- InAl5P2As4 (P3m1), 2 GPa: r2SCAN average electron effective mass 0.34 m0
- C2H6N10S2 (P-1): PBEsol+D3(BJ) cell volume per atom 10.2 Å³/atom
- La2Ag3Al4Ge (P-4m2): PBEsol E_form -0.44 eV/atom
- Sn4Cd2S3Te3 (P3m1): HSE06 (remark: doubtful) calculated Eg^dir 0.741 eV
- HfAl2C2 (P3m1): PET-OMat-S (machine-learned potential) (remark: without LO-TO splitting) highest optical phonon frequency at Γ 586 cm^-1
- TaPtS2Se2 (P2/m), 4 GPa: optB88-vdW calculated bandgap energy 0.00 eV
- Li4ZrS4 (I-42m): SevenNet-0 (machine-learned potential) cell volume per atom 22.5 Å³/atom
- Ni5Si (P-62m), uniaxially strained by +2.25% along [11-20], zero transverse strain: PBEsol DOS within ~0.2 eV of EF 1.291 states/eV per atom, ΔE vs. the undeformed cell 5.357 meV/atom, tension-positive uniaxial stress 7.302 GPa
- PtIrGeSi (Pm): BLYP E_form -0.42 eV/atom
- Ba2MnMoO6 (Fm-3m), at 10 GPa: PBEsol (remark: doubtful) cell volume per atom 11.6 Å³/atom [observed: Ba2MnMoO6 (Fm-3m) at ambient pressure: volume 13.62 Å³/atom (diffraction)]
- ZrPd2O6 (P-31m): LDA (remark: doubtful) average electron effective mass 0.81 m0
- Rh2ZnNiBi8 (I4/mmm): LDA calculated bandgap energy 0.00 eV
- NaCl (R3m), +3% biaxial strain in the (11-20) plane, other dimensions held: PBEsol average electron effective mass 0.49 m0
- TiSOCl6 (P-1), under biaxial strain of -1% in the (001) plane: PET-OMAD-S+D3(BJ) (machine-learned potential) cell volume per atom 22.4 Å³/atom
- NaNCO (R3m), under biaxial strain of +2.4% in the (0001) plane, other dimensions fixed: TASK average electron effective mass 0.66 m0
- Sc4Po3Te (Pm-3m): PBEsol lowest q = 0 optical phonon frequency ν_opt (minus sign if imaginary) -58.97 cm^-1
- UPd2Sn3 (P6/mmm): PET-OMat-S (machine-learned potential) (remark: not the ground state) lowest q = 0 optical phonon frequency ν_opt (minus sign if imaginary) -64.08 cm^-1
- MgCdZn2O4 (R3m): SCAN average electron effective mass 0.20 m0
- Cr2FeGaN (P4/mmm): LDA cell volume per atom 10.3 Å³/atom
- SnGe11 (C222), under biaxial strain of -1.5% in the (010) plane, other dimensions fixed: PBEsol calculated bandgap energy 0.00 eV
- AuSi4Sb2 (C2/m), under biaxial strain of +1% in the (001) plane: r2SCAN cell volume per atom 22.0 Å³/atom
- Mg2Cd8S6TeSe3 (Pm): HSE06 calculated Eg^dir 1.708 eV
- Fe2PtAl3 (P4/mmm): vdW-DF2 DOS within ~0.2 eV of EF 0.817 states/eV per atom, highest spin magnetic moment among all atomic sites 0.000 μB
- Zr2Sn (P4/nmm): PET-MAD-S 1.6 (machine-learned potential) cell volume per atom 23.2 Å³/atom
- URuGa5 (P4/mmm), under +3.6% shear between [110] and [001]: HSE06 (remark: not the ground state) net spin moment 0.26 Bohr magnetons per atom
- CdAlNO (Pmc2_1): PBEsol calculated Eg^dir 1.477 eV
- hexachlorobenzene (C6Cl6), under biaxial strain of +1% in the (100) plane: rVV10 ΔE vs. the undeformed cell 0.210 meV/atom, average of the two in-plane principal stresses (tension taken as positive) 0.193 GPa
- SnSb2Te4 (R-3m): HSE06 calculated bandgap energy 0.50 eV
- C6H5BrN2 (P-1): LDA cell volume per atom 11.3 Å³/atom
- cubic perovskite BaRuO3 (Pm-3m): LAK E_form -2.14 eV/atom
- NbMo2CrN2 (P4mm), under biaxial strain of +1% in the (001) plane: HSE06 (remark: doubtful) highest spin magnetic moment among all atomic sites 2.669 μB
- Co3AgSn3 (Cm): PBEsol+DMFT calculated bandgap energy 0.00 eV